formula & space group & system & theory & remark & result & expt. \\
\hline
Pb6SSe3Te2 & C2/m & - & DFT-HSE06 & - & calculated minimum direct band gap 0.851 eV & - \\
LaPbSbO₆ & P312, No. 149 & +1% (112̄0) biaxial strain & HSE06+BSE & - & refractive index at 589 nm including excitonic effects 2.101 & - \\
ZrIrZnIn & F4̄3m, No. 216 & - & DFT-r2SCAN & - & density of states within about 0.2 eV of the Fermi energy 0.183 states/eV per atom; Fermi-surface average of v_F 2.718 10⁵ m/s & - \\
SnGe & C2/m, No. 12 & external pressure of 6 GPa & DFT-r2SCAN & - & cell volume per atom 26 Å^3/atom & - \\
Cu2CdGeSeTe3 & Cm & -1.5% biaxial strain in the (001) plane & DFT-PBEsol & - & density of states within about 0.2 eV of the Fermi energy 0.059 states/eV per atom; strain energy 2.394 meV atom⁻¹; average in-plane stress (tensile positive) -0.976 GPa & - \\
magnesium sesquicarbide & Pnnm, No. 58 & - & vdW-DF3-opt1 & - & ΔE_f 0.1 eV atom⁻¹ & formation enthalpy 79.5 kJ/mol, or 0.1648 eV/atom (quoted from the NIST-JANAF tables) \\
Cs2PbClI5 & I4mm & - & DFT-PBEsol & - & calculated band gap 0.0 eV & - \\
InAlGa₂Sb₄ & Amm2, No. 38 & - & DFT (LDA) & - & cell volume per atom 29 Å^3/atom & - \\
fluorite-type LaH2 & Fm-3m & +1% biaxial strain in the (110) plane & DFT-r2SCAN & - & electrical resistivity at 300 K 23 μΩ-cm & unstrained LaH2 (Fm-3m): resistivity 30 μΩ cm (295 K) \\
Ba₂ZrSnO₆ & Fm3̄m, No. 225 & external pressure of 6 GPa & DFT-HSE06 & - & cell volume per atom 14 Å^3/atom & - \\
Ba₂LaAu & P4/mmm, No. 123 & - & PET-MAD-S 1.6 (machine-learned potential) & - & minimum optical phonon frequency ω_min at the Γ point (imaginary modes negative) 45.00 cm^-1 & - \\
Sn₂GeSi & R3m, No. 160 & - & TPSS & doubtful: it includes the strain energy of another functional's geometry & ΔE_f 0.1 eV atom⁻¹ & - \\